{"formula": "ZnTe", "sg": "R3m, rhombohedral", "xc": "PET-OMat-S (machine-learned potential)", "atomic volume [Å^3/atom]": 29.5, "experimental value": "ZnTe (F-43m): volume = 28.22 Å³/atom (diffraction)"}